1. cerium silver germanide CeAgGe in #186: rev-vdW-DF2 volume 22.2 Å³/atom; vs experimental value: volume = 22.98 Å³/atom (diffraction)
2. molybdenum phosphide MoP4 in #15: PET-MAD-S 1.6 (machine-learned potential) volume 16.2 Å³/atom
3. La2AsTe in C2/m: DFT (PBEsol) volume 30.6 Å³/atom
4. Sr2PbO4 in P21/m: revPBE0 volume 19.3 Å³/atom; vs experimental value: Sr2PbO4 (Pbam): volume = 15.47 Å³/atom (diffraction)
5. Hf-Ti-Mo-Zn compound HfTiMoZn in #99: DFT (PBEsol) volume 16.5 Å³/atom
6. Zr2MoPd in P4/mmm: DFT (PBEsol) volume 18.0 Å³/atom
7. Cd2SSe3TeZn3 in #8: DFT (PBEsol) volume 24.8 Å³/atom
8. GaBrI2 in P-1, at 2 GPa: rVV10 volume 33.5 Å³/atom
9. lanthanum iron manganese silicide LaFeMnSi2 in #22: DFT (PBEsol) volume 16.2 Å³/atom
10. ZrTiCo2Cu2In2 in P-4m2, +0.8% biaxial strain in the (110) plane: PET-MAD-S 1.6 (machine-learned potential) volume 15.1 Å³/atom
11. Y-Rh-Ag-Zn compound YRhAgZn in #216: HSE06 hybrid DFT volume 18.2 Å³/atom
12. CH3Cl in Cmc21: optB88-vdW volume 11.4 Å³/atom